ordered BeHg0.5Zn1.5Te3 (P3m1, trigonal) by DFT (PBEsol) → elastic Debye temperature 221.5 K
Ga3InAs2Sb2 (Pmm2) by DFT-LDA → elastic Debye temperature 262.2 K
K2CsOCl (P4/mbm, tetragonal) by DFT (r2SCAN) → elastic Debye temperature 206.7 K
Mg-Pt-In compound MgPt2In (Cmcm, orthorhombic) by DFT (PBEsol) → elastic Debye temperature 258.6 K
strontium silver antimonide (SrAgSb) (P-6m2, hexagonal) by DFT-LDA → elastic Debye temperature 232.8 K; vs measured: SrAgSb (P63/mmc): Debye temperature 243 K (polycrystal, from elastic constants, from room-temperature ultrasonic sound velocities)
CsScCdI6 (P312) by hybrid DFT (HSE06) → elastic Debye temperature 91.13 K
lithium cadmium gallium telluride (LiCd2GaTe4) (I-42m, tetragonal) by DFT (PBEsol) → elastic Debye temperature 167.5 K
Ru-Pt-Al compound RuPt5Al6 (C2/m, monoclinic) by MACE-MPA-0 (machine-learned potential) → elastic Debye temperature 309.8 K
HgSnSe (Cmme) by rVV10 → elastic Debye temperature 133.2 K
barium magnesium sulfide (BaMgS2) (Pmmn, orthorhombic) by vdW-DF3-opt1 → elastic Debye temperature 305.6 K
Ta-Ru-Pt-Co compound Ta2Ru2PtCo3 (C2/m, monoclinic) by DFT (PBEsol) → elastic Debye temperature 453.1 K
calcium oxide (CaO4) (P2/m, monoclinic) by rVV10 → elastic Debye temperature 408.6 K
PbSn3Se2S2 (Cmmm) by PET-OMat-S (machine-learned potential) → elastic Debye temperature 219.2 K
Sc2ZnLi2Se4S (Cm, monoclinic) by PET-OMat-S+D3(BJ) (machine-learned potential) → elastic Debye temperature 179.4 K
In2S2Te (I41md, tetragonal) by DFT (r2SCAN) → elastic Debye temperature 175.6 K
cadmium gallium oxide (CdGa2O4) (Imma, orthorhombic) by MACE-MPA-0 (machine-learned potential) → elastic Debye temperature 453.5 K
CrAu3 (Pm-3m) by DFT (PBEsol) → elastic Debye temperature 172.8 K
Ti-Co-Cu compound TiCoCu (Cmcm, orthorhombic) by DFT (r2SCAN) → elastic Debye temperature 424.5 K
V-Ir compound VIr5 (Cmmm, orthorhombic) by DFT (PBEsol) → elastic Debye temperature 463.0 K
zirconium vanadium boride (ZrV3B4) (Pmm2, orthorhombic) by DFT (PBEsol) → elastic Debye temperature 865.9 K
strontium silicide (SrSi2) (P-3m1, trigonal) by DFT (r2SCAN) → elastic Debye temperature 391.1 K; vs measured: SrSi2 (P4332): Debye temperature 380 K (polycrystal, from elastic constants, quoted from Hashimoto et al.)
Sr3S2Te (P-3m1, trigonal) by DFT (PBEsol) → elastic Debye temperature 280.8 K
BaMgTe2 (R3m) by PBEsol+D3(BJ) → elastic Debye temperature 215.4 K
titanium yttrium nitride (TiY3N4) (Pm, monoclinic) by hybrid DFT (HSE06) → elastic Debye temperature 438.9 K
tantalum zirconium tungsten silicide (TaZrWSi6) (Fmm2, orthorhombic) by DFT (PBEsol) → elastic Debye temperature 564.6 K
Mg-Rh-Al compound MgRh2Al (P4/mmm, tetragonal) by DFT (PBEsol) → elastic Debye temperature 480.1 K
scandium silver silicide (ScAgSi) (P-6m2, hexagonal) by DFT (PBEsol) → elastic Debye temperature 418.7 K
ordered Si0.1Ge0.9 (I-4m2, tetragonal) by DFT (PBEsol) → elastic Debye temperature 368.8 K
NiRhAl2 (R3m) by DFT (PBEsol) → elastic Debye temperature 461.9 K
TlGeSbCl6 (P312, trigonal) by DFT (PBEsol) → elastic Debye temperature 125.9 K
strontium copper phosphide (SrCuP) (P-6m2, hexagonal) by DFT (PBEsol) → elastic Debye temperature 377.8 K
Sc2O2S (P-3m1, trigonal) by DFT (PBEsol) → elastic Debye temperature 631.7 K